Computed values

* SnSSe, two-dimensional crystal: WC (remark: doubtful) E_vac − E_CBM 5.78 eV
* hexagonal Pd2CuSn [P-6m2]: LAK average volume per atom 19.5 Å^3/atom
* rhombohedral ordered PbS0.5Se0.5 [R-3m], +3% biaxial strain in the (11-20) plane, other dimensions held: PET-OMAD-S (machine-learned potential) lowest zone-center optical phonon frequency (negative if imaginary) -39.50 cm^-1
* monoclinic Hf2TiNiSi4 [Pm]: MACE-MPA-0 (machine-learned potential) (remark: without LO-TO splitting) highest Γ-point phonon frequency 387 cm^-1
* tetragonal ordered InSb0.5As0.5 [P-4m2]: PBEsol Voigt–Reuss–Hill shear modulus 22.60 GPa, VRH-averaged elastic modulus E 58.64 GPa, second-order elastic constant C11 83.02 GPa, second-order elastic constant C12 23.78 GPa, second-order elastic constant C13 38.07 GPa, second-order elastic constant C33 67.78 GPa
* cubic tungsten (W) [Im-3m]: rSCAN average volume per atom 15.9 Å^3/atom; vs measured: volume 15.85 Å³/atom (diffraction)
* Cd2SSe [P63mc], on the lattice of Hg2SSe: Stillinger-Weber (force field) lowest zone-center optical phonon frequency (negative if imaginary) 53.01 cm^-1
* orthorhombic MoMn [Cmmm], -1% uniaxial strain along [100]: PBEsol average volume per atom 13.2 Å^3/atom
* rhombohedral antimony [R-3m]: PBEsol highest Γ-point phonon frequency of the simulation cell 140.9 cm^-1
* SbNbC2, two-dimensional crystal, +1.2% uniaxial strain in its plane, at right angles to a shortest lattice vector: GLLB-SC hole conductivity effective mass (directional harmonic mean) 0.741 m_e
* orthorhombic Ba2Ta2O7 [Imma], +1.5% biaxial strain in the (010) plane: HSE06@PBE calculated minimum direct band gap 5.099 eV
* NaBaHfBiO6 [F-43m]: PBEsol ΔE_f -2.26 eV/atom
* BaEuSn2O6 [P4/mmm]: PET-OMat-S (machine-learned potential) (remark: without LO-TO splitting) highest Γ-point phonon frequency 697 cm^-1
* wurtzite HgSe [P63mc]: MACE-MPA-0+D3(BJ) (machine-learned potential) Voigt–Reuss–Hill shear modulus 9.63 GPa, VRH-averaged elastic modulus E 26.92 GPa, second-order elastic constant C11 56.52 GPa, second-order elastic constant C12 41.20 GPa, second-order elastic constant C13 32.50 GPa, second-order elastic constant C33 72.41 GPa; vs measured: HgSe (F-43m): shear modulus 14.8 GPa (isotropic average of measured elastic constants)
* MgSeO4 [Cmcm], +3% biaxial strain in the (001) plane: r2SCAN calculated energy gap 3.38 eV
* trigonal Ga3B3N5As [P3m1], -0.8% biaxial strain in the (0001) plane: LDA (remark: doubtful) near-Fermi-level density of states (DOS, window half-width ≈ 0.4 eV) 0.114 states/eV per atom
* rhombohedral ordered PbZr0.5Ti0.5O3 [R3m], +1.6% biaxial strain in the (0001) plane: PBEsol average volume per atom 13.6 Å^3/atom
* Pb3SO6 [Cmcm]: rVV10 electron effective mass 0.75 m_e
* orthorhombic perovskite barium titanate, +2% biaxial strain in the (010) plane: HSE06 calculated minimum direct band gap 4.058 eV; vs measured: unstrained BaTiO3 (tetragonal, P4mm): smallest direct gap 3.13 eV (single crystal, 298 K, from k^2 extrapolation, optical absorption edge)
* α-titanium, +1.6% biaxial strain in the (0001) plane: LDA lowest zone-center optical phonon frequency (negative if imaginary) 123.9 cm^-1
* rhombohedral Nb2Si3C5 [R3m], +2% uniaxial strain along [0001]: PBEsol near-Fermi-level density of states (DOS, window half-width ≈ 0.2 eV) 0.412 states/eV per atom, elastic strain energy 4.840 meV atom⁻¹, longitudinal stress in uniaxial tension (+) or compression (−) 6.540 GPa
* CoNiB [Fmmm], -3.6% biaxial strain in the (100) plane: LDA magnetic moment 0.10 μB per atom
* trigonal magnesium arsenide, +2% biaxial strain in the (10-10) plane: PBEsol lowest zone-center optical phonon frequency (negative if imaginary) 104.2 cm^-1
* hexagonal Fe2OS [P-6m2], at 10 GPa: PBEsol near-Fermi-level density of states (DOS, window half-width ≈ 0.2 eV) 1.062 states/eV per atom, spin polarisation of the electronic states near the Fermi level -61.79 %, largest single-site spin moment (m_max) 1.335 μ_B
* TiCo3 [I4/mmm]: EAM (force field) average volume per atom 12.6 Å^3/atom; vs measured: TiCo3 (Pm-3m): volume 11.80 Å³/atom (diffraction)
* trigonal Eu3Au14Bi [P3m1]: PBE+U a-axis length 5.630 Å, lattice parameter c 14.03 Å
* orthorhombic ordered Ta0.5Nb0.5O2 [Cmmm]: PBEsol ΔE_f -2.63 eV/atom
* Fe3Pt2Ni3 [Pmmm], -0.5% biaxial strain in the (010) plane: PBEsol average volume per atom 12.0 Å^3/atom
* orthorhombic WMo2VSe8 [Pmm2], on the lattice of WMo2VS8: rev-vdW-DF2 average nearest-neighbor distance 2.477 Å, average Se-site bond length (3 nearest neighbors) 2.486 Å
* orthorhombic AlBNP [Amm2]: PET-MAD-S 1.6 (machine-learned potential) (remark: doubtful: it includes the strain energy of another functional's geometry) ΔE_f -0.22 eV/atom
* orthorhombic TiWAl2Co2 [Imm2]: PBE average volume per atom 13.3 Å^3/atom
* B2 AuY [Pm-3m]: LDA (VWN) near-Fermi-level density of states (DOS, window half-width ≈ 0.2 eV) 0.616 states/eV per atom, average Fermi velocity 6.050 10⁵ m/s